Task: estimate the DFT (PBE) result for Cs$_2$Mg$_2$SbBi [P4mm] (remark: without LO-TO splitting).
Answer: highest zone-center phonon 238 cm⁻¹

Q: What does PET-OMat-S (machine-learned potential) give for BiInMn$_3$Ti$_3$ [Amm2] (remark: without LO-TO splitting)?
A: The highest zone-center phonon is 266 cm⁻¹.

Task: estimate the DFT (PBE) result for Li5As [R32] (remark: without LO-TO splitting).
Answer: highest zone-center phonon 427 cm⁻¹

Q: What does PBE+D3(BJ) give for rhombohedral antimony triselenide (remark: without LO-TO splitting)?
A: The highest zone-center phonon is 207 cm⁻¹.
Measurements on Sb2Se3 (orthorhombic Pbnm, Pnma) find a highest zone-centre phonon of 213.3 cm⁻¹ (single crystal, Raman spectroscopy).

Task: estimate the Stillinger-Weber (force field) result for wurtzite CdTe [P63mc] (remark: without LO-TO splitting).
Answer: highest zone-center phonon 204 cm⁻¹
As measured, CdTe (F-43m) has a highest zone-centre phonon of 141 cm⁻¹ (Raman scattering).

Q: What does PET-OMat-S (machine-learned potential) give for TiPt2NiSi4 [Pm] (remark: without LO-TO splitting)?
A: The highest zone-center phonon is 401 cm⁻¹.

Q: What does DFT (PBEsol) give for rhombohedral BiFeO3 [R3c] (at 7.5 GPa) (remark: without LO-TO splitting)?
A: The highest zone-center phonon is 597 cm⁻¹.
Experimentally, BiFeO3 (R3c) at ambient pressure has a highest zone-centre phonon of 598.84 cm⁻¹ (E mode, highest Raman-active mode).

Q: What does PET-MAD-S 1.6 (machine-learned potential) give for CuPt$_3$ [Pmmm] (at p = 5 GPa) (remark: without LO-TO splitting)?
A: The highest zone-center phonon is 211 cm⁻¹.

Q: What does PET-OMat-S (machine-learned potential) give for ordered Ga$_{0.75}$Al$_{0.25}$As [P-4m2] (+2% isotropic strain within the (001) plane) (remark: without LO-TO splitting)?
A: The highest zone-center phonon is 354 cm⁻¹.

Task: estimate the DFT (PBEsol) result for L12 Fe$_3$Ge (remark: without LO-TO splitting).
Answer: highest zone-center phonon 287 cm⁻¹

Task: estimate the DFT (PBE) result for SnGe$_4$Pb [P3m1] (remark: without LO-TO splitting).
Answer: highest zone-center phonon 230 cm⁻¹

Task: estimate the r2SCAN+D3(BJ) result for trigonal tellurium [P3$_1$21] (at p = 6 GPa) (remark: without LO-TO splitting).
Answer: highest zone-center phonon 138 cm⁻¹
When Te (trigonal, P3121) at ambient pressure is measured, the highest zone-centre phonon is 140 cm⁻¹ (300 K, Raman scattering).

Q: What does DFT (PBE) give for InZn$_2$CuSe$_4$ [I-42m] (remark: without LO-TO splitting)?
A: The highest zone-center phonon is 207 cm⁻¹.

Task: estimate the PET-OMat-S (machine-learned potential) result for cuprite (copper(I) oxide) (uniaxial strain ε = +1.5% along [111]) (remark: without LO-TO splitting).
Answer: highest zone-center phonon 634 cm⁻¹
In experiments on unstrained Cu2O (cuprite, Pn-3m), the highest zone-centre phonon is 605 cm⁻¹ (single crystal, infrared reflectance with Kramers-Kronig transformation).

Q: What does DFT (PBEsol) give for rhombohedral germanium telluride (remark: without LO-TO splitting)?
A: The highest zone-center phonon is 119 cm⁻¹.
In experiments on it, the highest zone-centre phonon is 123 cm⁻¹ (rhombohedral, A1 mode, Raman).

Task: estimate the MACE-MPA-0 (machine-learned potential) result for Sc3In2N5 [C2/m] (remark: without LO-TO splitting).
Answer: highest zone-center phonon 542 cm⁻¹